Pb4Se5S (C2/m, no. 12); GGA-PBEsol; mean distance from the Pb site to its 6 nearest neighbours: 3.011 Å
SrSi2-type BaSi2, -1.2% isotropic strain within the (001) plane; SG4; volume: 24.1 Å³/atom [measured: unstrained BaSi2 (P-3m1): volume = 25.20 Å³/atom (diffraction)]